Relaxed structures from a DFT study of C on Bi's site in SrBi2Ta2O9 (Cmc21)

They can include metastable forms and reference structures, such as a clean host or a free molecule. Learned potentials proposed many of the starting structures, and made any amorphous part.

A periodic cell (Bi15CO72Sr8Ta16, charge +1), relaxed in HSE06 with forces of up to 0.33 eV/Å left:
112
Lattice="0 0 -11.1166 0 11.1055 -5.5583 12.5713 -2.7764 0" pbc="T T T"
O 10.445 8.364 -15.49
O 1.691 8.343 -15.417
O 6.231 8.344 -15.163
O 3.928 7.205 -14.188
O 8.652 4.538 -14.143
Ta 10.461 4.167 -14.02
O 0.019 6.676 -14.05
Ta 2.088 6.935 -14.006
Sr 0.016 9.707 -14
Bi 5.113 9.612 -13.657
Bi 7.505 6.786 -13.625
O 10.492 2.692 -12.706
O 2.174 5.46 -12.708
O 10.446 8.27 -12.712
O 1.755 2.725 -12.636
O 10.86 5.496 -12.643
O 1.734 8.274 -12.621
O 6.297 5.416 -12.511
O 6.318 8.254 -12.391
O 5.738 2.78 -12.26
O 8.635 6.498 -11.366
O 8.629 0.95 -11.287
O 0.097 4.384 -11.274
O 12.503 7.153 -11.3
Ta 10.428 1.347 -11.234
Sr 0.027 1.354 -11.206
C 5.175 3.12 -11.159
O 4.04 3.752 -11.232
Ta 1.997 4.152 -11.222
Sr 12.548 4.163 -11.234
Ta 10.538 6.939 -11.237
O 3.937 9.386 -11.191
Ta 2.123 9.686 -11.22
Bi 7.724 4.626 -10.784
Bi 7.485 -1.209 -10.736
Bi 5.013 7.23 -10.735
O 5.766 2.956 -10.071
O 10.512 2.802 -9.951
O 2.122 0.012 -9.889
O 10.917 0.028 -9.878
O 2.136 5.581 -9.943
O 10.87 5.579 -9.872
O 1.641 8.336 -9.876
O 10.404 8.383 -9.923
O 1.774 2.779 -9.844
O 6.366 5.775 -9.669
O 6.257 8.517 -9.577
O 6.297 -0.109 -9.408
O 8.653 4.551 -8.66
O 3.912 7.348 -8.602
O 12.553 -1.655 -8.529
Ta 10.532 -1.383 -8.452
O 8.693 -0.933 -8.464
O 12.562 3.908 -8.54
Ta 10.501 4.165 -8.458
Ta 2.077 6.96 -8.453
Ta 2.135 1.386 -8.417
Sr 12.567 1.392 -8.441
Sr 0.015 9.718 -8.433
O 3.901 1.778 -8.141
Bi 7.583 1.056 -7.999
Bi 7.49 6.744 -7.929
Bi 4.971 9.537 -7.92
Bi 4.849 3.847 -7.83
O 10.457 2.722 -7.169
O 2.098 5.487 -7.178
O 10.432 8.277 -7.153
O 2.017 -0.086 -7.125
O 10.936 -0.037 -7.08
O 1.599 2.736 -7.075
O 10.871 5.509 -7.093
O 1.681 8.279 -7.086
O 6.315 -0.145 -6.756
O 6.293 2.669 -6.838
O 6.287 5.409 -6.798
O 6.197 8.163 -6.814
O 8.655 0.975 -5.87
O 12.568 1.666 -5.759
O 3.89 3.786 -5.821
O 8.642 6.509 -5.755
O 3.907 9.24 -5.792
Sr 0.01 1.348 -5.67
Ta 10.48 1.356 -5.688
Ta 2.005 4.139 -5.679
Sr 12.566 4.167 -5.653
Ta 10.466 6.916 -5.666
Ta 2.082 9.714 -5.653
O 0.002 9.95 -5.741
Bi 7.535 4.317 -5.287
Bi 7.533 -1.247 -5.24
Bi 5.047 1.509 -5.202
Bi 4.93 7.121 -5.241
O 1.974 0.014 -4.354
O 10.475 2.796 -4.375
O 2.067 5.564 -4.371
O 10.901 0.026 -4.321
O 1.652 2.794 -4.305
O 10.899 5.568 -4.306
O 6.369 0.151 -4.057
O 6.266 5.616 -4.067
O 6.213 2.954 -4.044
O 3.909 1.69 -3.167
O 12.527 -1.626 -2.929
Ta 10.531 -1.381 -2.883
O 8.685 -0.82 -2.949
Ta 2.118 1.386 -2.904
Sr 12.564 1.397 -2.901
Bi 5.007 4.218 -2.752
Bi 7.573 0.996 -2.41
O 2.1 -0.064 -1.59
O 10.924 -0.023 -1.502
O 6.357 -0.25 -1.28

A periodic cell (Bi15CO72Sr8Ta16, net moment 1 μB), relaxed in HSE06 with forces of up to 0.28 eV/Å left:
112
Lattice="0 0 -11.1166 0 11.1055 -5.5583 12.5713 -2.7764 0" pbc="T T T"
O 10.425 8.409 -15.516
O 1.683 8.379 -15.437
O 6.238 8.527 -15.193
O 12.56 3.937 -14.159
O 8.645 4.598 -14.052
O 3.904 7.347 -14.144
Ta 10.479 4.203 -14.013
Ta 2.051 6.967 -14.022
Sr 0.003 9.768 -14.024
Bi 7.533 6.794 -13.566
Bi 4.999 3.894 -13.436
Bi 4.984 9.52 -13.403
O 10.504 2.733 -12.744
O 1.994 5.53 -12.729
O 10.456 8.244 -12.739
O 1.661 8.302 -12.652
O 1.715 2.755 -12.643
O 10.934 5.51 -12.645
O 6.437 2.802 -12.426
O 6.317 5.485 -12.382
O 6.227 8.172 -12.361
O 8.646 1.057 -11.449
O 3.938 4.029 -11.424
O 8.655 6.44 -11.375
O 3.901 9.385 -11.407
O 12.541 1.6 -11.284
O 12.54 7.169 -11.273
Sr 0.007 1.408 -11.193
Ta 10.484 1.391 -11.232
Ta 2.124 4.172 -11.233
Sr 0.003 6.911 -11.213
Ta 10.511 6.926 -11.241
Ta 2.057 9.718 -11.239
Bi 7.485 -1.469 -11.014
Bi 7.579 4.452 -10.957
Bi 5.03 7.023 -10.684
C 5.846 1.434 -10.055
O 10.433 2.849 -9.953
O 10.465 8.379 -9.972
O 2.119 0.051 -9.901
O 10.816 0.055 -9.86
O 1.772 2.817 -9.851
O 2.045 5.618 -9.94
O 10.859 5.586 -9.858
O 1.687 8.366 -9.874
O 6.223 0.309 -9.666
O 6.309 5.569 -9.652
O 6.24 2.531 -9.641
O 6.233 8.395 -9.559
O 12.532 -1.597 -8.554
O 3.918 7.272 -8.558
Sr 12.561 1.401 -8.474
O 12.544 3.932 -8.528
O 8.642 4.592 -8.461
Ta 10.459 -1.365 -8.442
O 8.631 -0.976 -8.446
Ta 2.111 1.424 -8.437
Ta 10.48 4.184 -8.445
Ta 2.071 6.971 -8.446
Sr 0 9.738 -8.436
O 3.886 1.784 -8.154
Bi 7.571 6.575 -7.953
Bi 5.019 9.545 -7.951
Bi 7.746 1.1 -7.755
Bi 4.934 3.833 -7.835
O 10.453 2.696 -7.185
O 2.041 5.509 -7.167
O 10.531 8.273 -7.189
O 1.971 -0.051 -7.146
O 10.887 -0.031 -7.067
O 1.581 2.771 -7.076
O 10.895 5.517 -7.071
O 1.669 8.311 -7.095
O 6.324 -0.135 -6.789
O 6.341 2.66 -6.769
O 6.254 5.414 -6.763
O 6.308 8.243 -6.743
O 3.896 3.819 -5.896
O 8.644 6.654 -5.856
O 8.657 0.993 -5.775
O 3.903 9.295 -5.83
Sr 12.57 -1.409 -5.676
Ta 10.531 1.397 -5.653
O 12.545 1.677 -5.715
Ta 2.045 4.159 -5.686
Sr 0.003 6.972 -5.666
Ta 10.493 6.952 -5.678
Ta 2.099 9.742 -5.664
O 0 9.987 -5.724
Bi 5.063 1.483 -5.167
Bi 7.468 4.311 -5.164
Bi 7.536 -1.288 -5.055
Bi 4.967 7.125 -5.136
O 2.097 0.046 -4.378
O 10.422 2.853 -4.395
O 2.113 5.609 -4.393
O 10.885 0.05 -4.298
O 1.695 2.826 -4.314
O 10.85 5.614 -4.311
O 6.244 2.891 -4.087
O 6.247 0.047 -4.021
O 6.309 5.739 -4.02
O 8.653 -1.105 -3.027
O 0.014 1.16 -3.003
O 3.933 1.753 -3.044
Ta 10.505 -1.374 -2.897
Ta 2.093 1.408 -2.893
Sr 0.007 4.193 -2.853
Bi 7.552 1.266 -2.275
O 2.078 -0.041 -1.605
O 10.875 -0.048 -1.53
O 6.381 -0.24 -1.298

A periodic cell (Bi15CO72Sr8Ta16, charge -1), relaxed in HSE06 with forces of up to 0.21 eV/Å left:
112
Lattice="0 0 -11.1166 0 11.1055 -5.5583 12.5713 -2.7764 0" pbc="T T T"
O 10.417 8.402 -15.498
O 1.668 8.362 -15.413
O 6.249 8.336 -15.138
O 8.641 4.55 -14.153
O 12.515 3.924 -14.137
O 3.89 7.231 -14.129
Ta 10.474 4.178 -14.016
Ta 2.065 6.96 -14.011
Sr 0.006 9.736 -14
Bi 7.478 6.869 -13.666
Bi 5.115 9.623 -13.61
Bi 5.054 3.952 -13.509
O 10.434 2.693 -12.736
O 1.916 5.525 -12.711
O 10.505 8.23 -12.732
O 1.699 2.748 -12.629
O 10.878 5.476 -12.622
O 1.672 8.297 -12.631
O 6.45 2.826 -12.516
O 6.316 5.546 -12.418
O 6.287 8.26 -12.403
O 3.925 4.084 -11.489
O 8.613 0.967 -11.316
O 12.511 1.573 -11.259
O 8.652 6.5 -11.321
O 12.523 7.142 -11.263
O 3.912 9.378 -11.273
Sr 0.013 1.408 -11.198
Ta 10.466 1.385 -11.212
Ta 2.124 4.169 -11.24
Sr 0.001 6.903 -11.202
Ta 10.542 6.927 -11.221
Ta 2.105 9.7 -11.223
Bi 7.623 4.633 -10.935
Bi 7.508 -1.181 -10.782
Bi 5.026 7.15 -10.745
C 5.071 1.751 -10.466
O 5.782 2.486 -9.979
O 10.481 8.381 -9.961
O 2.117 0.026 -9.864
O 10.437 2.845 -9.95
O 2.018 5.601 -9.932
O 1.655 8.358 -9.86
O 10.813 0.04 -9.834
O 1.807 2.804 -9.843
O 10.86 5.579 -9.843
O 6.303 5.666 -9.65
O 6.244 8.446 -9.556
O 6.365 -0.141 -9.363
O 12.547 -1.615 -8.562
O 3.9 7.281 -8.6
O 12.542 3.927 -8.51
Sr 0 4.189 -8.475
O 8.636 4.587 -8.506
Ta 10.523 -1.38 -8.424
Ta 2.118 1.416 -8.413
Ta 10.454 4.184 -8.432
Ta 2.064 6.968 -8.448
Sr 0.003 9.731 -8.414
O 8.687 -0.983 -8.328
O 3.872 1.771 -8.077
Bi 7.64 1.018 -7.913
Bi 7.503 6.691 -7.92
Bi 5.043 9.557 -7.894
Bi 4.873 3.927 -7.738
O 10.454 2.686 -7.184
O 2.067 5.5 -7.166
O 10.502 8.255 -7.179
O 1.958 -0.055 -7.113
O 1.566 2.763 -7.063
O 10.883 5.506 -7.057
O 1.683 8.303 -7.076
O 10.954 -0.047 -7.048
O 6.291 2.664 -6.863
O 6.23 5.429 -6.755
O 6.232 8.18 -6.765
O 6.283 -0.089 -6.706
O 3.882 3.849 -5.854
O 8.657 0.955 -5.827
O 8.64 6.59 -5.822
O 3.908 9.276 -5.759
Ta 10.486 1.37 -5.673
O 12.556 1.687 -5.715
Ta 1.989 4.162 -5.667
Sr 12.558 4.193 -5.656
Ta 10.472 6.947 -5.666
O 12.569 7.207 -5.713
Sr 0.014 1.344 -5.632
Ta 2.101 9.733 -5.642
Bi 5.096 1.469 -5.224
Bi 7.542 4.293 -5.167
Bi 4.984 7.071 -5.193
Bi 7.546 -1.251 -5.084
O 10.418 2.829 -4.404
O 2.063 5.595 -4.375
O 2.055 0.038 -4.348
O 10.892 0.047 -4.292
O 1.683 2.816 -4.297
O 10.855 5.612 -4.297
O 6.293 2.856 -4.135
O 6.29 0.097 -3.984
O 6.313 5.659 -4.042
O 8.661 -1.104 -3.05
O 0.001 1.153 -2.957
O 3.923 1.762 -3.04
Ta 10.498 -1.378 -2.884
Ta 2.11 1.401 -2.878
Sr 12.556 1.405 -2.844
Bi 7.537 1.266 -2.307
O 2.096 -0.047 -1.573
O 10.844 -0.057 -1.507
O 6.38 -0.21 -1.258

A periodic cell (Bi15CO72Sr8Ta16, charge +1), relaxed in DD-RSH-CAM with forces of up to 0.31 eV/Å left:
112
Lattice="0 0 -11.1166 0 11.1055 -5.5583 12.5713 -2.7764 0" pbc="T T T"
O 10.487 8.343 -15.483
O 1.68 8.332 -15.436
O 6.199 8.362 -15.171
O 8.685 4.539 -14.176
O 3.893 7.189 -14.216
O 0.014 6.687 -14.063
Ta 10.482 4.162 -14.025
Ta 2.063 6.934 -14.013
Sr 0.017 9.711 -14.009
Bi 7.511 6.807 -13.581
Bi 5.137 9.617 -13.625
O 1.751 2.736 -12.653
O 10.513 2.705 -12.696
O 2.12 5.48 -12.697
O 10.874 5.503 -12.661
O 10.479 8.285 -12.701
O 1.715 8.281 -12.643
O 6.341 5.403 -12.528
O 6.299 8.23 -12.404
O 5.676 2.817 -12.259
O 8.657 6.494 -11.384
O 8.673 0.915 -11.303
O 0.085 4.368 -11.286
O 12.502 7.139 -11.312
Sr 0.029 1.349 -11.217
Ta 10.464 1.341 -11.237
C 5.135 3.161 -11.163
O 4.01 3.799 -11.238
Ta 1.982 4.15 -11.23
Sr 12.548 4.158 -11.245
Ta 10.55 6.936 -11.243
O 3.897 9.375 -11.216
Ta 2.096 9.685 -11.23
Bi 7.714 4.66 -10.758
Bi 7.511 -1.208 -10.661
Bi 4.998 7.266 -10.691
O 5.719 3.003 -10.083
O 2.092 -0.002 -9.889
O 10.935 0.016 -9.889
O 1.759 2.77 -9.867
O 10.532 2.783 -9.942
O 2.085 5.563 -9.935
O 10.872 5.568 -9.894
O 1.628 8.329 -9.894
O 10.436 8.363 -9.913
O 6.402 5.838 -9.668
O 6.204 8.581 -9.59
O 6.336 -0.118 -9.359
O 8.68 4.563 -8.672
O 12.56 3.924 -8.552
O 3.879 7.352 -8.635
O 12.563 -1.646 -8.539
Ta 10.556 -1.386 -8.455
O 8.726 -0.946 -8.506
Sr 12.567 1.398 -8.451
Ta 10.514 4.165 -8.463
Ta 2.057 6.96 -8.462
Ta 2.108 1.387 -8.427
Sr 0.012 9.715 -8.448
O 3.864 1.796 -8.163
Bi 7.594 1.058 -7.935
Bi 7.484 6.718 -7.871
Bi 4.97 9.522 -7.863
Bi 4.842 3.795 -7.808
O 10.489 2.736 -7.162
O 2.064 5.507 -7.167
O 1.992 -0.066 -7.12
O 10.942 -0.033 -7.101
O 1.585 2.745 -7.092
O 10.881 5.515 -7.107
O 1.671 8.287 -7.106
O 10.468 8.292 -7.141
O 6.265 2.609 -6.843
O 6.331 5.363 -6.782
O 6.149 8.113 -6.83
O 6.359 -0.184 -6.739
O 8.685 0.966 -5.891
O 12.559 1.643 -5.766
O 3.858 3.771 -5.84
O 8.673 6.501 -5.757
O 3.883 9.225 -5.799
Sr 0.011 1.341 -5.683
Ta 10.504 1.355 -5.689
Ta 1.995 4.135 -5.687
Sr 12.567 4.153 -5.668
Ta 10.492 6.909 -5.669
Ta 2.06 9.71 -5.659
O 0.01 9.936 -5.75
Bi 7.529 -1.233 -5.19
Bi 7.54 4.343 -5.232
Bi 4.913 7.138 -5.21
Bi 5.061 1.517 -5.133
O 10.501 2.776 -4.368
O 2.031 5.545 -4.367
O 1.949 0 -4.347
O 10.905 0.012 -4.337
O 1.643 2.784 -4.322
O 10.915 5.557 -4.325
O 6.427 0.203 -4.053
O 6.293 5.648 -4.051
O 6.169 3.004 -4.041
O 3.884 1.671 -3.174
O 12.528 -1.618 -2.937
Ta 10.555 -1.387 -2.886
O 8.709 -0.821 -2.946
Ta 2.099 1.384 -2.909
Sr 12.566 1.402 -2.915
Bi 5.025 4.274 -2.735
Bi 7.618 0.956 -2.359
O 2.071 -0.052 -1.582
O 10.938 -0.02 -1.523
O 6.401 -0.302 -1.265

A periodic cell (Bi15CO72Sr8Ta16, net moment 1 μB), relaxed in DD-RSH-CAM with forces of up to 0.19 eV/Å left:
112
Lattice="0 0 -11.1166 0 11.1055 -5.5583 12.5713 -2.7764 0" pbc="T T T"
O 1.678 8.378 -15.455
O 10.467 8.386 -15.488
O 6.202 8.531 -15.195
O 0.001 6.738 -14.168
O 3.878 7.305 -14.194
O 8.668 4.569 -14.069
Ta 10.487 4.206 -14.021
Ta 2.025 6.962 -14.03
Sr 0.002 9.77 -14.033
Bi 7.504 6.804 -13.55
Bi 4.992 3.892 -13.369
Bi 4.987 9.532 -13.356
O 1.706 2.767 -12.661
O 10.553 2.77 -12.717
O 1.957 5.545 -12.722
O 10.933 5.532 -12.671
O 1.676 8.313 -12.671
O 10.504 8.281 -12.711
O 6.398 2.758 -12.418
O 6.361 5.438 -12.404
O 6.18 8.119 -12.385
O 8.668 1.094 -11.455
O 3.906 4.043 -11.423
O 8.68 6.438 -11.382
O 3.887 9.408 -11.406
O 12.543 1.589 -11.288
O 12.543 7.152 -11.287
Sr 0.001 1.41 -11.208
Ta 10.499 1.397 -11.233
Ta 2.095 4.175 -11.232
Sr 0.003 6.916 -11.236
Ta 10.534 6.93 -11.249
Ta 2.044 9.722 -11.244
Bi 7.452 -1.493 -10.995
Bi 7.616 4.51 -10.931
Bi 5.016 7.045 -10.623
C 5.865 1.391 -10.062
O 2.083 0.041 -9.898
O 10.819 0.038 -9.88
O 1.757 2.815 -9.867
O 10.477 2.827 -9.926
O 2.011 5.607 -9.932
O 10.874 5.572 -9.886
O 10.506 8.348 -9.946
O 1.683 8.361 -9.893
O 6.254 0.271 -9.687
O 6.23 2.479 -9.653
O 6.348 5.622 -9.673
O 6.199 8.442 -9.56
O 12.547 -1.581 -8.557
O 3.897 7.274 -8.582
Sr 12.558 1.408 -8.481
O 12.547 3.955 -8.535
Ta 10.504 4.194 -8.452
O 8.677 4.617 -8.487
Ta 2.05 6.975 -8.453
Sr 0.006 9.749 -8.451
Ta 10.474 -1.358 -8.449
O 8.659 -0.986 -8.428
Ta 2.081 1.423 -8.448
O 3.853 1.788 -8.175
Bi 7.584 6.543 -7.899
Bi 5.01 9.531 -7.892
Bi 4.928 3.758 -7.81
Bi 7.731 1.063 -7.733
O 10.489 2.738 -7.157
O 2.009 5.534 -7.163
O 10.571 8.314 -7.161
O 1.95 -0.035 -7.139
O 10.902 -0.006 -7.095
O 1.578 2.784 -7.092
O 10.903 5.545 -7.095
O 1.667 8.324 -7.114
O 6.339 -0.19 -6.795
O 6.309 2.59 -6.755
O 6.304 5.349 -6.765
O 6.289 8.242 -6.733
O 3.87 3.822 -5.926
O 8.674 6.678 -5.872
O 8.683 0.998 -5.797
O 3.879 9.308 -5.844
Sr 12.568 -1.408 -5.692
Ta 10.543 1.397 -5.661
O 12.55 1.666 -5.723
Ta 2.023 4.158 -5.696
Sr 0.003 6.971 -5.678
Ta 10.514 6.956 -5.681
Ta 2.078 9.745 -5.668
O 0 9.978 -5.728
Bi 5.055 1.487 -5.102
Bi 7.447 4.306 -5.131
Bi 4.941 7.123 -5.072
Bi 7.54 -1.279 -4.993
O 2.051 0.033 -4.37
O 10.471 2.825 -4.37
O 2.071 5.592 -4.393
O 10.895 0.038 -4.323
O 1.692 2.82 -4.331
O 10.855 5.601 -4.333
O 6.193 2.934 -4.089
O 6.291 0.099 -4.02
O 6.331 5.771 -4.024
O 8.681 -1.116 -3.051
O 3.906 1.74 -3.052
O 0.01 1.181 -3.01
Ta 10.527 -1.369 -2.902
Ta 2.072 1.414 -2.896
Sr 0.003 4.203 -2.869
Bi 7.551 1.277 -2.227
O 2.039 -0.019 -1.596
O 10.874 -0.022 -1.553
O 6.413 -0.266 -1.299

A periodic cell (Bi15CO72Sr8Ta16, charge -1), relaxed in DD-RSH-CAM with forces of up to 0.72 eV/Å left:
112
Lattice="0 0 -11.1166 0 11.1055 -5.5583 12.5713 -2.7764 0" pbc="T T T"
O 10.459 8.371 -15.474
O 1.664 8.356 -15.432
O 6.226 8.342 -15.122
O 8.656 4.494 -14.198
O 3.866 7.198 -14.18
O 12.521 3.947 -14.132
Ta 10.48 4.176 -14.022
Ta 2.046 6.955 -14.021
Sr 0.005 9.732 -14.012
Bi 7.439 6.879 -13.645
Bi 5.132 9.63 -13.582
Bi 5.044 3.928 -13.453
O 10.465 2.727 -12.702
O 1.903 5.537 -12.707
O 10.857 5.502 -12.655
O 1.688 8.307 -12.653
O 10.515 8.27 -12.7
O 1.685 2.757 -12.649
O 6.394 2.743 -12.512
O 6.359 5.492 -12.44
O 6.25 8.228 -12.426
O 3.893 4.06 -11.493
O 8.645 0.953 -11.305
O 12.517 1.573 -11.277
O 8.668 6.507 -11.302
O 12.52 7.124 -11.294
O 3.89 9.393 -11.262
Sr 0.012 1.401 -11.217
Ta 10.489 1.384 -11.212
Ta 2.096 4.168 -11.248
Sr -0.001 6.908 -11.229
Ta 10.551 6.929 -11.228
Ta 2.091 9.704 -11.233
Bi 7.631 4.688 -10.893
Bi 7.524 -1.191 -10.71
Bi 4.991 7.195 -10.666
C 5.094 1.753 -10.43
O 5.799 2.498 -9.957
O 2.089 0.017 -9.867
O 10.854 0.018 -9.865
O 1.778 2.798 -9.862
O 10.471 2.812 -9.917
O 1.997 5.587 -9.927
O 10.879 5.557 -9.876
O 10.525 8.346 -9.932
O 1.64 8.352 -9.883
O 6.32 5.729 -9.661
O 6.204 8.509 -9.552
O 6.376 -0.155 -9.343
O 12.55 -1.62 -8.556
O 3.87 7.292 -8.631
Sr 12.568 1.424 -8.488
O 12.547 3.946 -8.524
O 8.667 4.609 -8.532
Ta 2.032 6.97 -8.458
Ta 10.544 -1.379 -8.433
O 8.714 -0.968 -8.396
Ta 2.095 1.417 -8.423
Ta 10.473 4.195 -8.443
Sr 0.005 9.743 -8.438
O 3.836 1.795 -8.1
Bi 7.638 1.009 -7.877
Bi 7.505 6.68 -7.853
Bi 5.035 9.555 -7.802
Bi 4.879 3.887 -7.716
O 10.491 2.732 -7.155
O 2.026 5.527 -7.16
O 1.947 -0.041 -7.109
O 10.956 -0.027 -7.082
O 1.555 2.772 -7.081
O 10.899 5.533 -7.087
O 1.673 8.315 -7.098
O 10.551 8.295 -7.148
O 6.259 2.611 -6.843
O 6.26 5.393 -6.75
O 6.302 -0.12 -6.706
O 6.199 8.151 -6.748
O 8.684 0.97 -5.863
O 3.854 3.866 -5.879
O 8.669 6.614 -5.849
O 3.882 9.287 -5.786
Sr 0.012 1.34 -5.652
Ta 10.507 1.373 -5.683
O 12.552 1.665 -5.736
Ta 1.973 4.16 -5.68
Sr 12.556 4.183 -5.67
Ta 10.494 6.945 -5.671
O 0.002 9.965 -5.715
Ta 2.075 9.735 -5.649
Bi 5.118 1.463 -5.181
Bi 7.533 4.285 -5.126
Bi 4.981 7.054 -5.143
Bi 7.551 -1.246 -5.02
O 10.474 2.789 -4.374
O 2.011 5.578 -4.373
O 2.003 0.025 -4.343
O 10.889 0.024 -4.323
O 1.676 2.81 -4.319
O 10.857 5.589 -4.325
O 6.246 2.909 -4.146
O 6.341 5.694 -4.051
O 6.359 0.159 -3.984
O 8.684 -1.126 -3.068
O 3.893 1.746 -3.051
O 12.566 -1.599 -2.97
Ta 10.524 -1.376 -2.889
Ta 2.09 1.402 -2.889
Sr 12.553 1.414 -2.866
Bi 7.555 1.246 -2.24
O 2.055 -0.028 -1.567
O 10.849 -0.027 -1.54
O 6.429 -0.249 -1.234
